At the r2SCAN+SOC level, NbFe3 in Pm-3m shows a calculated electronic band gap of 0.00 eV.

At the DFT (PBEsol) level, SnGeSeTe in Pmmm (at 2 GPa) shows an optical reflectance for 589 nm light of 73.13 %, a refractive index at 589 nm of 3.625, an extinction coefficient at 589 nm of 5.707, a refractive index at 193 nm of 1.452 and an extinction coefficient at 193 nm of 1.929.

According to SevenNet-l3i5 (machine-learned potential), FeCo4Pt6Rh in Pmm2 (remark: without LO-TO splitting) has a highest phonon wavenumber at q = 0 (without LO–TO splitting) of 260 cm⁻¹.

At the DFT (r2SCAN) level, Ag2 Se2 Si1 Te2 Zn1 in C2, #5 shows a heat of formation of -0.31 eV atom⁻¹.

According to DFT (PBEsol), Ge1 Hf2 Nb1 Si2 in Cmmm, #65 (remark: without LO-TO splitting) has a highest phonon wavenumber at q = 0 (without LO–TO splitting) of 355 cm⁻¹.

According to v2-sregTM, Hf1 Pd1 in P4/nmm, #129 (+3% biaxial strain in the (110) plane, other dimensions held) has a density of states within about 0.2 eV of the Fermi energy of 0.925 states/eV per atom and an avg. Fermi velocity vF of 2.288 10⁵ m/s.

At the SOGGA11 level, β-Pu₂O₃ shows a net magnetic moment μ of 2.00 μ_B/atom.

At the DFT (LDA) level, ordered InTe₀.₅S₀.₅ in Ima2, #46 (remark: doubtful: it includes the strain energy of another functional's geometry) shows a heat of formation of -0.31 eV atom⁻¹.

According to DFT (r2SCAN), C1 Cd1 F1 Na1 O3 in P6̄m2, #187 has a heat of formation of -1.86 eV atom⁻¹.

At the DFT (PBEsol) level, Ca1 N1 O2 Ta1 in P4mm, #99 shows an εs of 30.7.

According to SCAN+rVV10, S3 Sc2 Y1 in P3̄m1, #164 (remark: doubtful: it includes the strain energy of another functional's geometry) has a heat of formation of -2.22 eV atom⁻¹.

As measured, MgGeO3 (Pbca) has an optical gap of 5.68 eV (polycrystal, 295 K, diffuse reflectance). According to SCAN+rVV10, MgGeO3 in P21/m has a calculated electronic band gap of 3.81 eV.

According to r2SCAN+D3(BJ), C₇H₁₀N₂O₂ in P1̄, #2 (at 2 GPa) (remark: without LO-TO splitting) has a highest phonon wavenumber at q = 0 (without LO–TO splitting) of 3248 cm⁻¹.

According to PET-OMat-S (machine-learned potential), Al1 La2 Si1 in Amm2, #38 has a compression modulus of 52 GPa.

At the MN15-L level, As4 Hf4 Ir1 Rh3 in P4̄3m, #215 shows a harmonic average of the effective mass of holes over crystal directions of 0.266 m_0.

According to DFT (PBEsol), Hf1 Se6 Zr2 in P3̄m1, #164 has a density of states within about 0.2 eV of the Fermi energy of 0.343 states/eV per atom.